With DFT (PBEsol), we obtain for rock-salt InN (-1.6% uniaxial strain along [001]) an energy relative to the unstrained cell of 2.288 meV/atom and a uniaxial stress, positive in tension of -3.809 GPa.
Calculations on alpha-Sn (Fd-3m) with AM05 yield a volume of 35 Å³/atom. Experiment gives Sn (Fd-3m) a volume of 34.19 Å³/atom (diffraction).
Calculations on Lu2CH2 (I-4m2) with rev-vdW-DF2 yield a hole mass (harmonic mean over directions) of 0.518 m_e.
Calculations on polar orthorhombic ZrO2 (+0.8% uniaxial strain along [001]) with MACE-MPA-0 (machine-learned potential) yield an energy relative to the unstrained cell of 0.752 meV/atom and a uniaxial stress, positive in tension of 2.548 GPa.
Calculations on rock-salt YN (Fm-3m) with DFT (PBEsol) (remark: doubtful: the gap is so narrow that the bands may be crossed or inverted) yield a calculated band gap of 0.1 eV. In experiments on YN (Fm-3m), the band gap is 1.5 eV.
With GW (G0W0@PBE), we obtain for ordered Ga0.5Al0.5Sb (R3m) a calculated band gap of 0.6 eV.
Calculations on MgSnP2 (P3m1) with DFT (PBE) (remark: without LO-TO splitting) yield a top optical phonon of 374 cm-1.
Calculations on TiMo2ReTe8 (P-6m2) with rev-vdW-DF2 yield a density of states within about 0.4 eV of the Fermi level of 0.422 states/eV per atom.
Calculations on MgHg2N2 (I4/mcm) with r2SCAN meta-GGA (remark: doubtful: it includes the strain energy of another functional's geometry) yield an energy relative to the P-3m1 structure of 650.1 meV/atom.
Calculations on Pb2Bi2Se5 (P-3m1) with GW (G0W0@PBEsol) yield a calculated smallest direct gap of 0.580 eV.
Calculations on Ti3Al3C5 (P63/mmc) (+2% biaxial strain in the (0001) plane) with r2SCAN meta-GGA yield a lattice constant a of 3.277 Å, a lattice constant c of 25.95 Å, a density of 3.917 g/cm³, a mean distance to the nearest neighbour of 2.079 Å, a shortest distance from Al to its first shell of neighbours of 1.892 Å and a longest distance from Al to its first shell of neighbours of 2.019 Å.
Calculations on NiCo2S4 (Fd-3m) (+0.8% uniaxial strain along [110]) with DFT (PBEsol) yield a density of states within about 0.4 eV of the Fermi level of 0.519 states/eV per atom, an energy relative to the unstrained cell of 0.369 meV/atom and a uniaxial stress, positive in tension of 1.192 GPa.
Calculations on Cs2AgYCl6 (Fm-3m) (+4.5% uniaxial strain along [001]) with HSE06@PBE yield a calculated smallest direct gap of 5.746 eV.
With DFT (PBE), we obtain for anatase HfO2 a density of 8.131 g/cm³, a mean distance to the nearest neighbour of 2.074 Å, a lattice constant a of 4.019 Å, a lattice constant c of 10.65 Å and a shortest distance from Hf to another atom of 2.074 Å. Experimentally, HfO2 (phase not stated) has a density of 10.2 g/cm³.
Calculations on BaS2 (C2/c) (+1% biaxial strain in the (001) plane) with DFT (PBEsol) yield a static permittivity of 10.
Calculations on ordered Mg1.5Zn1.5Ga2N4 (C2) with DFT (PBE) (remark: doubtful: it includes the strain energy of another functional's geometry) yield an energy of formation of -0.2 eV/atom.
With PBE+D3(BJ), we obtain for 3R-WS2 (R3m) (-0.75% biaxial strain in the (0001) plane) a lattice constant a of 3.133 Å, a lattice constant c of 18.18 Å, a density of 7.993 g/cm³, a mean distance to the nearest neighbour of 2.403 Å, a shortest distance from W to its first shell of neighbours of 2.402 Å and a longest distance from W to its first shell of neighbours of 2.403 Å. When unstrained WS2 (3R, R3m) is measured, the density is 7.73 g/cm³. When unstrained WS2 (rhombohedral, R3m) is measured, a = 3.162, c = 18.5 Å.
Calculations on ordered MoSe0.5S1.5 (P3m1) (+1.6% biaxial strain in the (0001) plane) with rev-vdW-DF2 yield a volume of 19 Å³/atom.
Calculations on MnFePd3Ni3 (P-4m2) (-2.4% biaxial strain in the (100) plane) with PET-OMat-S (machine-learned potential) yield an energy relative to the unstrained cell of 9.568 meV/atom and a mean in-plane stress, positive in tension of -5.225 GPa.
Calculations on ordered Ga0.2Sc0.6Al0.2N (Cm) with DFT (PBEsol) yield a volume of 10 Å³/atom.
Calculations on fluorite-type CoSi2 (Fm-3m) (at 6 GPa) with SCAN yield a density of states within about 0.2 eV of the Fermi level of 0.308 states/eV per atom and a mean Fermi velocity of 8.153 10⁵ m/s.
Calculations on rock-salt ZrP (at 7.5 GPa) with DFT (PBEsol) (remark: without LO-TO splitting) yield a top optical phonon of 363 cm-1.
With DFT (PBEsol), we obtain for BaPbNiO3 (Imm2) (at 2.5 GPa) a volume of 15 Å³/atom.
Calculations on CoPdCu (P-3m1) (+0.75% biaxial strain in the (0001) plane) with LAK yield a net moment of 0.7 μB/atom.
Calculations on rock-salt PbSe (+1.6% uniaxial strain along [110], other dimensions held) with DFT-LDA (remark: without LO-TO splitting) yield a top optical phonon of 31 cm-1. Experimentally, unstrained PbSe (Fm-3m) has a zone-centre TO phonon of 44 cm⁻¹ (300 K).
Calculations on Sr2PtSeO6 (C2/m) with SevenNet-l3i5 (machine-learned potential) (remark: without LO-TO splitting) yield a top optical phonon of 624 cm-1.
Calculations on WVS3Se (P3m1) (+1.6% biaxial strain in the (0001) plane) with PBE+D3(BJ) yield a volume of 18 Å³/atom.
Calculations on ordered Hf0.5Ti0.5O (R-3m) with DFT (PBE) yield a density of states within about 0.2 eV of the Fermi level of 0.625 states/eV per atom and a mean Fermi velocity of 4.012 10⁵ m/s.
With DFT-LDA, we obtain for ordered CdSe0.2Te0.8 (I-4) (+4.5% uniaxial strain along [110]) a calculated band gap of 0.4 eV. Experimentally, unstrained CdSe0.2Te0.8 (alloy, F-43m) has a band gap of 1.43 eV (photoluminescence).
With MACE-MPA-0 (machine-learned potential), we obtain for YCoNi4 (Cmmm) an energy of formation of -0.3 eV/atom.
Calculations on a 2D slab of ZrAsBr (+2% biaxial strain in its plane) with DFT (PBE) yield an energy relative to the unstrained cell of 5.912 meV/atom and a mean in-plane stress, positive in tension of 1.132 N/m.
Calculations on In4Al2Sb2PN3 (Pm) with MACE-MPA-0 (machine-learned potential) (remark: without LO-TO splitting) yield a top optical phonon of 615 cm-1.